Crystal, Space group, System, experiment, Functional, Remark, Result
LaScOSe2, P4/nmm, -, -, MGGAC, -, calculated bandgap energy 0.5 eV
Mn3PtPdNi7, Pmmm, at 6 GPa, -, LDA+SOC, -, electronic DOS in a window of about ±0.4 eV centered on the Fermi energy 1.183 states/eV per atom; maximum spin magnetic moment on a single atom 3.001 Bohr magnetons; maximum absolute local orbital moment 0.034 Bohr magnetons
orthorhombic TiTa2NiSi4, Pmm2, at 3 GPa, -, DFT (r2SCAN), doubtful: it relaxed to a cell whose proportions differ from the given one's by over 8%, average volume per atom 14 A^3/atom
cubic Pd3In7, Im-3m, -, "formation enthalpy -430 kJ/mol, or -0.446 eV per atom (at 300 K, by direct drop calorimetry)", DFT-PBEsol, -, formation energy from the elements -0.4 eV atom⁻¹